crystal & space group & case & expt. & method & remark & maximum zone-center phonon frequency (no LO-TO splitting) [cm⁻¹] \\
\hline
lonsdaleite Ge & - & - & highest zone-centre phonon 299 cm⁻¹ (4-layer polytype, powder, Raman) & optB88-vdW & without LO-TO splitting & 273 \\
TaSe2 & - & 2D sheet & - & PET-OMat-S (machine-learned potential) & without LO-TO splitting & 255 \\
GaAlS3 & Cm & - & - & MACE-MPA-0 (machine-learned potential) & without LO-TO splitting & 439 \\
trigonal ordered Hg0.5Zn0.5S & P3m1 & -2.4% (0001) biaxial strain & - & Stillinger-Weber (force field) & without LO-TO splitting & 456 \\
tetragonal Ta2Si & I4/mcm & +2% (100) biaxial strain & - & r2SCAN & without LO-TO splitting & 414 \\
monoclinic Sc3AlO6 & Cm & - & - & MACE-MPA-0 (machine-learned potential) & without LO-TO splitting & 674 \\
tetragonal Mg2CdWTe6 & I4/m & - & - & PET-OMAD-S (machine-learned potential) & without LO-TO splitting & 185 \\
Sr2PdO3 & Immm & +1.5% biaxial strain in the (100) plane & - & r2SCAN & without LO-TO splitting & 567 \\
orthorhombic Ti3Pt2CuAl6 & Imm2 & - & - & PET-OMAD-S (machine-learned potential) & without LO-TO splitting & 349 \\
Ag3Cu3Sn2 & Pmm2 & - & - & MACE-MPA-0 (machine-learned potential) & without LO-TO splitting & 163 \\
TiC & Fm-3m & on the lattice of HfC & - & PBE & without LO-TO splitting & 311 \\
trigonal WTi3N4 & P-3m1 & - & - & PET-MAD-S 1.6 (machine-learned potential) & without LO-TO splitting & 560 \\
monoclinic PtAg2Cu3 & Cm & - & - & PET-OMAD-S (machine-learned potential) & without LO-TO splitting & 232 \\
Zr2NiCo3 & R-3m & - & - & EAM (force field) & without LO-TO splitting & 378 \\
alpha-Co & P6_3/mmc & +1.2% (0001) biaxial strain & - & PBEsol & without LO-TO splitting & 267 \\
chalcopyrite LiInTe2 & - & +4.5% (001) biaxial strain & - & PBE & without LO-TO splitting & 266 \\
CsNa3S2 & C2/m & - & - & PBEsol & without LO-TO splitting & 261 \\
cubic Cd3In & Pm-3m & - & - & r2SCAN & without LO-TO splitting & 118 \\
half-Heusler YNiBi & F-43m & +3% biaxial strain in the (001) plane & - & r²SCAN+rVV10 & without LO-TO splitting & 181 \\
trigonal BAl2AsSb2 & P3m1 & - & - & PET-OMAD-S (machine-learned potential) & without LO-TO splitting & 581 \\
trigonal Cu2ScGaO4 & P-3m1 & - & - & MACE-MPA-0 (machine-learned potential) & without LO-TO splitting & 680 \\
cubic KCl & Fm-3m & using the RbCl cell parameters & unstrained KCl (NaCl structure, Fm-3m): zone-centre TO phonon 143 cm⁻¹ (298 K, IR reflectivity analysis) & r²SCAN+D4 & without LO-TO splitting & 99 \\
2H-GaP & - & +1.5% (11-20) biaxial strain & unstrained GaP (F-43m): highest zone-centre phonon 364.2 cm⁻¹ (far-infrared ellipsometry) & GFN1-xTB (tight binding) & without LO-TO splitting & 299 \\
orthorhombic Ta2Nb2MoC5 & Imm2 & - & - & PET-OMat-S (machine-learned potential) & without LO-TO splitting & 637 \\
monoclinic ordered W0.5Mo0.5S1.5Se0.5 & Cm & - & - & PBE+D3(BJ) & without LO-TO splitting & 438 \\
rhombohedral AgGaO2 & R-3m & using the AgInO2 cell parameters & unstrained AgGaO2 (3-layer polytype, R-3m): highest zone-centre phonon 674 cm⁻¹ (powder, Raman) & PET-OMat-S+D3(BJ) (machine-learned potential) & without LO-TO splitting & 501 \\
CuPt-ordered In0.5Ga0.5P & - & +1.5% (0001) biaxial strain & unstrained In0.5Ga0.5P (alloy, F-43m): highest zone-centre phonon 372 cm⁻¹ (infrared transmission) & MACE-MPA-0+D3(BJ) (machine-learned potential) & without LO-TO splitting & 350 \\
rhombohedral Pt3TeO6 & R3 & - & - & CHGNet 0.3.0 (machine-learned potential) & doubtful: it relaxed to a cell whose proportions differ from the given one's by over 8%; without LO-TO splitting & 499 \\
trigonal ordered Sn0.5Si1.5GeC & P3m1 & - & - & PBEsol & without LO-TO splitting & 716 \\
hexagonal Sn & P6_3/mmc & - & Sn (β-Sn, I41/amd): highest zone-centre phonon 126.6 cm⁻¹ (Γ5 mode, zero-pressure value of fit to pressure data, Raman spectroscopy) & GFN1-xTB (tight binding) & without LO-TO splitting & 220 \\
tetragonal Pb4HgSe5 & I4/mmm & - & - & PET-OMat-S (machine-learned potential) & without LO-TO splitting & 151 \\
CdCl2 & R-3m & - & - & r²SCAN+D3(BJ) & without LO-TO splitting & 232 \\